Calculated properties

- V$_3$Ta$_2$HfC$_3$ (P3m1, trigonal): r2SCAN energy of formation -0.6 eV per atom
- CaSr$_3$N$_2$Cl$_2$ (R$\bar{3}$m, rhombohedral): r2SCAN energy of formation -1.7 eV per atom
- KIO3 (Pmn21): mBEEF energy of formation -1.2 eV per atom [lab value: KIO3 (monoclinic): formation enthalpy -121.5 kcal/mol (298 K)]
- IrTiSi$_2$ (Pmc2$_1$, orthorhombic): PBEsol energy of formation -0.6 eV per atom
- In$_2$Al$_2$AsBi$_3$ (P3m1, trigonal): LDA energy of formation 0.0 eV per atom
- TiCrN (P4/nmm): PET-OMat-S (machine-learned potential) energy of formation -1.1 eV per atom
- TlO (I4/mmm): BEEF-vdW energy of formation -0.6 eV per atom
- InMgRbF$_4$ (I4mm, tetragonal): RPA@r2SCAN energy of formation -3.0 eV per atom
- VCaSb$_2$ (R3m, rhombohedral): r2SCAN energy of formation -0.5 eV per atom
- Fe$_2$Ir$_2$CaSrGe$_4$ (C222, orthorhombic): PBEsol (remark: doubtful: it relaxed to a cell whose proportions differ from the given one's by over 8%) energy of formation -0.5 eV per atom
- Zr4CuPdAs6 (I-42m): PBEsol energy of formation -0.8 eV per atom
- ScHf3Ti2 (Amm2): PET-OMAD-S (machine-learned potential) energy of formation 0.0 eV per atom
- Zn$_4$CuRuLa$_2$ (Amm2, orthorhombic): optB86b-vdW (remark: doubtful: it includes the strain energy of another functional's geometry) energy of formation -0.3 eV per atom
- ZnCd$_2$CaS$_4$ (R3m, rhombohedral): PBEsol energy of formation -1.0 eV per atom
- Mo$_9$TiTa$_2$ (Immm, orthorhombic): r2SCAN+SOC energy of formation -0.1 eV per atom
- Bi$_2$S$_2$Te (C2/m, monoclinic): rev-vdW-DF2 energy of formation -0.3 eV per atom
- PbSr$_2$O$_4$ (Pbam, orthorhombic): HSE06 energy of formation -2.1 eV per atom [lab value: formation enthalpy -1565 kJ/mol (powder, 298.15 K, isoperibol solution calorimetry in 6M HCl)]
- PbSrBa$_2$Se$_4$ (P2/m, monoclinic): vdW-DF3-opt1 energy of formation -1.7 eV per atom
- CoLaO$_3$ (R$\bar{3}$c, rhombohedral): MS-PBEl (remark: doubtful: it includes the strain energy of another functional's geometry) energy of formation -2.3 eV per atom [lab value: formation enthalpy -1232 kJ/mol (powder, 298.15 K, acid solution calorimetry)]
- Ni$_2$Nb (Immm, orthorhombic): r2SCAN+rVV10 energy of formation -0.2 eV per atom
- LiGeP (R3m, rhombohedral): SCAN (remark: doubtful: it includes the strain energy of another functional's geometry) energy of formation -0.2 eV per atom
- RbHCl2 (I4/mcm): r2SCAN-L energy of formation -1.4 eV per atom
- GaIn$_6$PAs$_6$ (R3m, rhombohedral): r2SCAN energy of formation -0.4 eV per atom
- ZnLu2O4 (Fd-3m): r2SCAN energy of formation -3.1 eV per atom
- Ta2NbW3C3 (P3m1): PBEsol energy of formation -0.4 eV per atom
- PbHgS2 (P3m1): MS2 (remark: doubtful: it includes the strain energy of another functional's geometry) energy of formation -0.2 eV per atom
- AlRu (P4/mmm, tetragonal): PET-OMat-S (machine-learned potential) energy of formation -0.6 eV per atom [lab value: AlRu (Pm-3m): formation enthalpy -120 kJ/mol]
- SnTi$_2$Sr$_2$O$_8$ (C2/m, monoclinic): MACE-MPA-0 (machine-learned potential) energy of formation -2.9 eV per atom
- RhCuLaGe$_2$ (I$\bar{4}$m2, tetragonal): WC energy of formation -0.7 eV per atom
- AlZn$_3$Pt$_4$ (I4/mmm, tetragonal): WC energy of formation -0.8 eV per atom
- RhMo$_2$Ti$_2$ (I4/mmm, tetragonal): rSCAN (remark: doubtful: it includes the strain energy of another functional's geometry) energy of formation -0.5 eV per atom
- Cs$_{2}$K$_{2}$ZnP$_{2}$ (cesium potassium zinc phosphide) (R$\bar{3}$m): SevenNet-0 (machine-learned potential) energy of formation -0.4 eV per atom